{"compound": "AlB2-type NbB2", "space_group": "No. 191", "system": "[11-20]–[0001] shear strain: +3.6%", "method": "PBEsol", "density of states within about 0.2 eV of the Fermi level [states/eV per atom]": 0.331, "mean Fermi velocity [10⁵ m/s]": 8.290, "energy relative to the unstrained cell [meV/atom]": 8.913, "shear stress [GPa]": 8.613}
{"compound": "TaSe2H", "space_group": "No. 160", "system": "same cell size and shape as TaS2H", "method": "SOGGA11-X", "calculated smallest direct gap [eV]": 4.213}
{"compound": "BaSi2", "space_group": "No. 212", "system": "uniaxial [001] strain of +1%", "method": "SevenNet-l3i5 (machine-learned potential)", "remark": "without LO-TO splitting", "highest zone-center phonon frequency [cm⁻¹]": 234, "expt.": "BaSi2 (orthorhombic, Pnma): highest zone-centre phonon = 486 cm⁻¹ (film, Raman microscopy)"}
{"compound": "BaSrZr2O6", "space_group": "I-42m", "method": "r2SCAN", "formation energy [eV per atom]": -3.58}
{"compound": "B2 FeSi", "method": "optB88-vdW", "formation energy [eV per atom]": -0.33, "expt.": "FeSi (P213): formation enthalpy = -80.33 kJ/mol, or -0.4163 eV/atom (298 K)"}
{"compound": "BaNi2SbAs", "space_group": "No. 107", "method": "PBEsol", "density of states within about 0.2 eV of the Fermi level [states/eV per atom]": 0.717}
{"compound": "Li2ReBr6", "space_group": "No. 148", "method": "optB86b-vdW", "remark": "not the ground state; doubtful: it includes the strain energy of another functional's geometry", "formation energy [eV per atom]": -1.12}
{"compound": "K2Ag4BiAs", "space_group": "No. 25", "method": "r2SCAN", "formation energy [eV per atom]": -0.17}